Simulation summary

| Formula | Space group | System | Method | Result | experiment |
|---|---|---|---|---|---|
| Ag3NO3Se | R3c, No. 161 | Br incorporated on the O sublattice (BrO), 1-in-12 replacement | r²SCAN | substitution energy E_sub 1.2 eV | - |
| Na6AsBi | P-6m2, No. 187 | - | HSE | calculated band-gap energy 0.3 eV | - |
| TlSe-type GaInTe2 | I4/mcm, No. 140 | Ge incorporated on the Te sublattice (GeTe), 1-in-16 replacement | AM05 | calculated energy gap between occupied and unoccupied states 0.000 eV | - |
| NiCo2Ir | I-4m2, No. 119 | neutral Co vacancy defect (VCo) (site 1 of 2), 32-atom supercell | GGA-PBEsol | density of states within about 0.4 eV of the Fermi energy 1.455 states/eV per atom; spin polarisation near the Fermi level -17.15 %; total spin magnetic moment of the cell 30.91 μB; maximum local spin moment 1.614 μB | - |
| BiRhBr6 | C2 | sheet, 2 layers | TM | conduction band minimum below the vacuum level 4.7 eV | - |
| Rb3FrSe2 | P-4m2, No. 115 | neutral Rb vacancy defect (VRb) (site 1 of 3), pure-element reservoirs, 24-atom supercell | r²SCAN | E_f 2.6 eV | - |
| AlGa4Co | I4/mcm, No. 140 | neutral Ga vacancy defect (VGa), pure-element reservoirs, 24-atom supercell | MACE-MPA-0 (machine-learned potential) | E_f 0.7 eV | - |
| IrIn3 | Pnma | (010) surface, 8.3 Å film | r²SCAN | calculated band-gap energy 0.0 eV | bulk IrIn3 (P42/mnm): band gap = 0 eV (metallic, no gap) |